Within PBE, orthorhombic Pt-Cu compound Pt3Cu (space group No. 47) (under 5 GPa pressure) is found to have an a of 2.748 Å, a cell length b of 3.879 Å, a cell length c of 5.453 Å, a mass per unit volume of 18.54 g/cm3, a mean NN distance of 2.691 Å and a min. Cu–1NN distance of 2.723 Å.
LaY3O6 (space group Cm) (+1.6% uniaxial strain along [001]) was studied in PBEsol, where its a equals 13.24 Å, its cell length b equals 3.634 Å, its cell length c equals 6.599 Å, its mass per unit volume equals 5.959 g/cm3, its mean NN distance equals 2.258 Å and its min. La–1NN distance equals 2.321 Å.
tetragonal CuGaI4 (copper gallium iodide) (space group No. 82) ((001)-plane biaxial strain: +0.75%) was studied in PBEsol, where its a equals 6.172 Å, its cell length c equals 11.27 Å, its mass per unit volume equals 4.960 g/cm3, its mean NN distance equals 2.573 Å, its min. Cu–1NN distance equals 2.572 Å and its maximum distance from Cu to its first-shell neighbors equals 2.572 Å. Measurements on unstrained CuGaI4 (I-4) find a = 6.123, c = 11.497 Å (diffraction).
Within PBE, tetragonal Cs-Mg-V-Sn compound Cs2Mg5V2Sn (space group No. 139) is found to have an a of 4.673 Å and a cell length c of 30.76 Å.
BaAu4As2 (space group R-3m) was studied in PBE, where its a equals 4.615 Å, its cell length c equals 25.90 Å, its mass per unit volume equals 11.21 g/cm3 and its mean NN distance equals 2.758 Å.
Within PBEsol, trigonal CaCd2P2 (calcium cadmium phosphide) (space group No. 164) (uniaxial strain ∥ [11-20]: +0.8%) is found to have an a of 4.254 Å, a cell length c of 6.916 Å, a mass per unit volume of 4.983 g/cm3, a mean NN distance of 2.671 Å, a min. Cd–1NN distance of 2.601 Å and a maximum distance from Cd to its first-shell neighbors of 3.123 Å. In experiments on unstrained CaCd2P2 (CaAl2Si2 type, P-3m1), a = 4.277, c = 7.031 Å (X-ray diffraction) and the density is 4.87 g/cm³ (X-ray density, X-ray diffraction).
hcp silver was studied in PBE, where its a equals 2.935 Å, its cell length c equals 4.790 Å, its mass per unit volume equals 10.03 g/cm3 and its mean NN distance equals 2.934 Å. In the lab, Ag (P63/mmc) shows a = 2.93, c = 4.79 Å (diffraction). In the lab, Ag (Fm-3m) shows a density of 10490 kg/m³ (>99% pure).
orthorhombic Ga3AlP3As (space group No. 38) (uniaxial strain ∥ [100]: -1.2%) was studied in PBE, where its a equals 3.888 Å, its cell length b equals 7.872 Å, its cell length c equals 11.18 Å, its mass per unit volume equals 3.922 g/cm3, its mean NN distance equals 2.389 Å and its min. P–1NN distance equals 2.374 Å.